Calculations on a neutral Sc vacancy (site 1 of 2) in Sc2InAl3N6 in Amm2 (24-atom cell, from the pure elements) with MACE-MPA-0 (machine-learned potential) yield a defect formation energy of 7.33 eV.
With PBE+D3, we obtain for P substituting for Si (site 2 of 3) in GeSi5C5Sn in R3 (1 in 10) (remark: doubtful) a total spin moment ms of the cell of 0.095 Bohr magnetons and a largest on-site spin moment of 0.021 Bohr magnetons.
Calculations on the (1 0 0) surface plane of LaNi2B2C (lanthanum nickel borocarbide) in I4/mmm (5.6 Å film) with GGA-PBEsol yield a specific surface energy of 1.96 J m-2.
Calculations on Li3VS4 in P-43m with LAK yield a reciprocal of the direction-averaged inverse hole effective mass of 1.875 m₀.
With GGA-PBE, we obtain for neutral interstitial Lu in LuScSi2O7 in C2 (33-atom cell) a total spin moment ms of the cell of 1.001 Bohr magnetons and a largest on-site spin moment of 0.196 Bohr magnetons.
Calculations on the (010) surface of HfTiSi4 in Amm2 (3.6 Å film) with BLYP yield a vacuum work function of 3.82 eV.
With SevenNet-l3i5 (machine-learned potential), we obtain for GaAl4As5 in R3m a lowest optical-branch frequency at the BZ center (negative for an imaginary mode) of 45.67 cm^-1.
Calculations on Zn substituting for In (site 1 of 4) in Au2In2SnSb in Pmm2 (1 in 8) with GGA-PBEsol yield a ΔE_sub of 0.13 eV.
With GGA-PBE, we obtain for PbGe3TeSe3 in Cm a B0 of 30 GPa.
Calculations on Pb substituting for Mg in Au3Mg2 in P-3m1 (25% Pb) with PBEsol+D3(BJ) yield an electronic DOS in a window of about ±0.4 eV centered on the Fermi energy of 0.316 states/eV per atom.
Calculations on Bi substituting for Zr (site 1 of 2) in HfZr3N4 in Pmmm (8.33% Bi) with r²SCAN yield an electronic DOS in a window of about ±0.4 eV centered on the Fermi energy of 0.294 states/eV per atom.
With GGA-PBEsol, we obtain for a sheet of Fe4Se3S (remark: doubtful) an average nearest-neighbor distance of 2.189 angstrom, a distance between the outermost atomic planes of 2.767 angstrom, an a-axis length of 5.097 angstrom, an average distance from S to its 4 nearest neighbors of 2.134 angstrom and an average distance from Se to its 4 nearest neighbors of 2.279 angstrom.
With GGA-PBE, we obtain for CoWP(0 0 1) surface in Pnma (13.5 Å film) an average nearest-neighbor distance of 2.257 angstrom, a slab thickness between the outermost nuclei of 12.23 angstrom and a separation of the closest pair of atoms of 2.159 angstrom.
With GGA-PBE, we obtain for the (010) surface of Al4As3Sb in Cm (4.1 Å film) a calculated band gap Eg of 1.78 eV.
Calculations on neutral Ge on the C site in Ge2SiC in P3m1 (36-atom cell) with GFN1-xTB (tight binding) yield an electronic DOS in a window of about ±0.4 eV centered on the Fermi energy of 0.226 states/eV per atom.
With revPBE, we obtain for CdHg2Zn3Se3Te3 in P31m a mean atomic volume of 31.4 Å3/atom.
Calculations on a neutral Ti vacancy (site 1 of 3) in HfTi3O8 in P2 (24-atom cell) with GGA-PBEsol yield a largest on-site spin moment of 0.565 Bohr magnetons.
Calculations on Sc4AlGa3O12 in R3 with GGA-PBE (remark: doubtful: it includes the strain energy of another functional's geometry) yield an energy of mixing ΔE_mix (reference states: ScGaO3 and ScAlO3, both in space group R32) of 0.178 meV/atom.
With MEAM (force field), we obtain for PdNi(10-11) surface in R-3m (9.3 Å film) a specific surface energy of 1.49 J m-2.
With GGA-PBE, we obtain for a neutral O vacancy in rocksalt strontium oxide in Fm-3m (32-atom cell, O-rich) a defect formation energy of 6.35 eV.
With vdW-DF-cx, we obtain for a neutral Y-on-K antisite in KYOS in Pmm2 (32-atom cell, from the pure elements) (remark: doubtful: it includes the strain energy of another functional's geometry) a defect formation energy of -0.06 eV.
Calculations on Ta2NbVO10 in Pm with PET-MAD-S 1.6 (machine-learned potential) yield a mean atomic volume of 17.3 Å3/atom.
With MS2, we obtain for the (11-20) surface of Cd2AsI in R3m (4.5 Å film) an electron affinity (EA) of 3.27 eV.
With GGA-PBEsol, we obtain for GeSiO4 in Pc an a-axis length of 5.023 angstrom, a b-axis length of 5.102 angstrom, a unit cell dimension c of 8.624 angstrom, a crystal density of 3.042 g/cm^3, an average nearest-neighbor distance of 1.645 angstrom and an angle between the a and c axes of the conventional cell of 125.6 degrees.
With PBE+D3(BJ), we obtain for a freestanding sheet of AlPN2 an electron affinity (EA) of 4.75 eV.
With MACE-MPA-0 (machine-learned potential), we obtain for Bi substituting for S (next to 1 Mo and 2 Nb) in NbWMo2S8 in Pmm2 (1 in 16) (remark: doubtful: it includes the strain energy of another functional's geometry) a ΔE_sub of 1.69 eV.
Calculations on a neutral H interstitial in delta′-Ti2N in I41/amd (30-atom cell, Ti-rich) with DFT-LDA (remark: doubtful: it includes the strain energy of another functional's geometry) yield a defect formation energy of -1.03 eV.
With HSE06@PBE, we obtain for the (010) surface of Ga4AlPAs4 in Cm (6.0 Å film) a valence band maximum below the vacuum level of 5.54 eV.
As measured, MgZn2O3 (alloy, P63mc) has a band gap of 3.99 eV (film, optical transmission). With HSE06@PBE, we obtain for a neutral O vacancy (site 5 of 6) in MgZn2O3 in P3m1 (36-atom cell) a calculated widest DOS gap near the Fermi level EF of 2.515 eV and a calculated energy gap between occupied and unoccupied states of 2.515 eV.
With GGA-PBEsol, we obtain for Li4ICl3 in Pm-3m a formation energy from the elements of -1.69 eV atom⁻¹.
With DFT-LDA, we obtain for YSc3In2N6(1 0 0) surface in C2/m (4.9 Å film) a vacuum work function of 4.25 eV.
With PBE0@PBE, we obtain for the (001) surface of rutile MgF2 in P42/mnm (6.2 Å film) a valence band maximum below the vacuum level of 10.59 eV.